Simulation summary

WSiC₂ (P3m1) by DFT (PBEsol) → elastic constant C13 131.1 GPa, elastic constant C33 495.7 GPa, elastic constant C44 72.27 GPa, Drude plasma energy (mean over directions) 3.832 eV, Drude plasma energy (in the basal plane) 3.766 eV, Drude plasma energy (along c) 3.959 eV
HfNbN₂ (P6̄m2) by DFT (PBEsol) → elastic constant C13 161.6 GPa, elastic constant C33 605.4 GPa, elastic constant C44 149.6 GPa, Drude plasma energy (mean over directions) 4.396 eV, Drude plasma energy (in the basal plane) 3.683 eV, Drude plasma energy (along c) 5.553 eV
MoSiC₂ (R3m) by DFT (PBEsol) → elastic constant C13 121.4 GPa, elastic constant C33 435.1 GPa, elastic constant C44 74.37 GPa, Drude plasma energy (mean over directions) 3.135 eV, Drude plasma energy (in the basal plane) 3.465 eV, Drude plasma energy (along c) 2.339 eV
AlBPSb (P3m1) by DFT (PBEsol) → elastic constant C13 33.84 GPa, elastic constant C33 224.2 GPa, elastic constant C44 40.86 GPa, Poisson's ratio (Hill average) 0.238, Vickers hardness (empirical estimate) 8.747 GPa, longitudinal speed of sound in a polycrystal 6.415 km/s
Ag2CuIn (P-6m2) by DFT (PBEsol) → elastic constant C13 72.24 GPa, elastic constant C33 146.6 GPa, elastic constant C44 30.23 GPa, Drude plasma energy (mean over directions) 7.312 eV, Drude plasma energy (in the basal plane) 6.979 eV, Drude plasma energy (along c) 7.935 eV
TiTaW2 (P4/mmm) by DFT (PBEsol) → elastic constant C13 193.0 GPa, elastic constant C33 323.3 GPa, elastic constant C44 64.26 GPa, Poisson's ratio (Hill average) 0.372, longitudinal speed of sound in a polycrystal 4.575 km/s, transverse speed of sound in a polycrystal 2.062 km/s
BeHgS₂ (P4̄m2) by DFT (PBEsol) → elastic constant C13 64.54 GPa, elastic constant C33 118.8 GPa, elastic constant C44 40.86 GPa, Poisson's ratio (Hill average) 0.319, longitudinal speed of sound in a polycrystal 4.454 km/s, transverse speed of sound in a polycrystal 2.295 km/s
CoAl₃ (P4/mmm) by DFT (PBE) → elastic constant C13 64.45 GPa, elastic constant C33 149.2 GPa, elastic constant C44 7.96 GPa, Poisson's ratio (Hill average) 0.375
Nb₂CN (P4/mmm) by DFT (LDA) (remark: doubtful) → elastic constant C13 140.6 GPa
wurtzite boron arsenide (P6₃mc) by DFT (PBEsol) → elastic constant C13 28.55 GPa, elastic constant C33 375.2 GPa, elastic constant C44 107.0 GPa, Poisson's ratio (Hill average) 0.149, Vickers hardness (empirical estimate) 19.58 GPa, longitudinal speed of sound in a polycrystal 7.759 km/s [experiment: BAs (F-43m): Knoop hardness = 19 GPa; BAs (cubic, F-43m): Poisson's ratio = 0.22]
Os (P63/mmc) by DFT (PBE) → elastic constant C13 226.3 GPa, elastic constant C33 825.4 GPa, elastic constant C44 252.9 GPa, Poisson's ratio (Hill average) 0.237, longitudinal speed of sound in a polycrystal 5.836 km/s, transverse speed of sound in a polycrystal 3.425 km/s [experiment: C13 = 217.8 GPa (single crystal, 300 K), C33 = 819.9 GPa (single crystal, 300 K), C44 = 259.2 GPa (single crystal, 300 K), Poisson's ratio = 0.25 (hcp, 298 K, annealed), longitudinal speed of sound = 5750 m/s (polycrystal, 293 K), transverse speed of sound = 3340 m/s (hcp)]
PdPtSn2 (P-3m1) by DFT (PBEsol) → elastic constant C13 95.55 GPa, elastic constant C33 240.4 GPa, elastic constant C44 64.10 GPa, Drude plasma energy (mean over directions) 7.154 eV, Drude plasma energy (in the basal plane) 7.932 eV, Drude plasma energy (along c) 5.261 eV
AlB₂N₂P (I4̄m2), biaxially strained by +2.4% in the (001) plane by DFT (PBEsol) → elastic constant C13 123.5 GPa, elastic constant C33 347.4 GPa, elastic constant C44 180.1 GPa, energy relative to the unstrained cell 12.96 meV/atom, mean in-plane stress, positive in tension 9.069 GPa, Poisson's ratio (Hill average) 0.182
Ga2BP3 (P3m1) by DFT (PBEsol) → elastic constant C13 48.30 GPa, elastic constant C33 239.7 GPa, elastic constant C44 59.42 GPa, Poisson's ratio (Hill average) 0.233, Vickers hardness (empirical estimate) 9.858 GPa, longitudinal speed of sound in a polycrystal 6.910 km/s
HfNbC₂ (P4/mmm) by DFT (PBEsol) → elastic constant C13 109.2 GPa, elastic constant C33 655.9 GPa, elastic constant C44 184.1 GPa, Drude plasma energy (mean over directions) 6.103 eV, Drude plasma energy (in the basal plane) 5.897 eV, Drude plasma energy (along c) 6.495 eV
ordered Sc₀.₂₅Ga₀.₂₅Al₀.₅N (I4̄) by DFT (PBEsol) → elastic constant C13 152.3 GPa, elastic constant C33 228.9 GPa, elastic constant C44 116.4 GPa, Poisson's ratio (Hill average) 0.312, longitudinal speed of sound in a polycrystal 8.409 km/s, transverse speed of sound in a polycrystal 4.398 km/s